tetragonal double perovskite Sr2GaSbO6 by LDA (remark: doubtful: it includes the strain energy of another functional's geometry) => formation energy -2.65 eV/atom
trigonal InGeSbS (space group P3m1) by r²SCAN+D3(BJ) => formation energy -0.31 eV/atom
Hf2CN4 (space group P-3m1) by PET-OMAD-S (machine-learned potential) => elastic constant C44 9.43 GPa, Poisson's ratio (Hill average) 0.421, longitudinal speed of sound in a polycrystal 5.037 km/s, transverse speed of sound in a polycrystal 1.863 km/s, elastic Debye temperature 274.4 K
CsAg2RhF6 (space group R-3), -0.8% uniaxial strain along [11-20] by rev-vdW-DF2 => volume 17.9 Å³/atom
orthorhombic Cd2Zn3Se5 (space group Imm2) by SOGGA => calculated smallest direct gap 0.843 eV
Cd3Hg2Se5 (space group R3m), -1% biaxial strain in the (10-10) plane by PBEsol => energy relative to the unstrained cell 1.187 meV/atom, mean in-plane stress, positive in tension -0.678 GPa
Zn5CdSe6 (space group P31m) by WC => calculated band gap 1.21 eV [experimental value: Zn5CdSe6 (alloy, F-43m): band gap 2.43 eV (295 K, free-exciton photoluminescence)]
tetragonal Ag2HgSiTe4 (space group I-42m) by PBEsol => shear modulus (Hill average) 14.82 GPa, Young's modulus (Hill average) 40.34 GPa, elastic constant C11 61.06 GPa, elastic constant C12 41.23 GPa, elastic constant C13 43.14 GPa, elastic constant C33 58.79 GPa
rhombohedral NaLi2BiBr6 (space group R-3), +2.25% equibiaxial strain in (0001) by r²SCAN (remark: without LO-TO splitting) => highest zone-center phonon 236 cm-1
orthorhombic Mo2In3Sb (space group Fmm2) by PBEsol => elastic Debye temperature 299.9 K
tetragonal ScSi2 (space group I4_1/amd) by r²SCAN => resistivity times mean free path, ρλ (along c) 9.145 10⁻¹⁶ Ω m²
tetragonal Ca3AlO4F (space group I4/mcm), lattice fixed to that of Sr3AlO4F by PBEsol => lowest optical phonon at the zone centre (negative if imaginary) -133.3 cm⁻¹, mean electronic relative permittivity 3.487, long-wavelength refractive index (mean over directions) 1.867, birefringence (extraordinary less ordinary index) -0.016
trigonal Tl2Ga2S3Te (space group P3m1), under an applied pressure of 2 GPa by r²SCAN+D3(BJ) => lowest optical phonon at the zone centre (negative if imaginary) 22.69 cm⁻¹
tetragonal Hf3TaN4 (space group P4/mmm) by MACE-MPA-0 (machine-learned potential) => formation energy -1.60 eV/atom
rhombohedral HgZn3SeTe3 (space group R3m), under an applied pressure of 2 GPa by r²SCANh => volume 27.6 Å³/atom
TaRh (space group P4/mmm) by PBEsol+SOC => formation energy -0.47 eV/atom
tetragonal HfZrMoNi (space group P4mm) by MACE-MPA-0 (machine-learned potential) => formation energy -0.26 eV/atom
trigonal Al3PAs2 (space group P3m1) by LDA => electron effective mass 0.31 m_e
trigonal TiP2O6F2 (space group P-3) by rVV10 => shear modulus (Hill average) 25.64 GPa, Young's modulus (Hill average) 59.73 GPa, elastic constant C11 101.7 GPa, elastic constant C12 -10.94 GPa, elastic constant C13 21.81 GPa
NiCu (space group Pmma) by PBEsol => volume 10.8 Å³/atom
tetragonal TbSH (space group P4/nmm) by HSE06 => density of states within about 0.2 eV of the Fermi level 1.076 states/eV per atom, spin polarisation near the Fermi level -99.54 %, largest spin moment on one atom 5.955 μB
orthorhombic RbAgO2 (space group Cmcm) by r²SCAN+D4 => mean electronic relative permittivity 3.856, long-wavelength refractive index (mean over directions) 1.964
L12 Pt3Ag (space group Pm-3m) by PBEsol => mean Fermi velocity 4.323 10⁵ m/s
rhombohedral Sc3C (space group R-3m) by MACE-MPA-0 (machine-learned potential) => lowest optical phonon at the zone centre (negative if imaginary) 61.58 cm⁻¹